Simulation summary

rock-salt yttrium monoselenide, 1 GPa by PBEsol → volume per atom 23 Å^3/atom; vs lab value: YSe (Fm-3m) at ambient pressure: volume 23.76 Å³/atom (diffraction)
LuTaO₄ (lutetium tantalate) in #7 by PBEsol → transverse acoustic velocity v_T in polycrystalline form 2.691 km s⁻¹, elastic-constant Debye temperature T_D 390.9 K
LiAlCl₄ (lithium tetrachloroaluminate), 2D slab, keeping the LiGaCl₄ lattice by HSE06 → calculated energy band gap 6.0 eV
ordered Hf₀.₂₅Zr₀.₃₇₅Ti₀.₃₇₅Si in #25 by PBEsol → E_form -0.6 eV per atom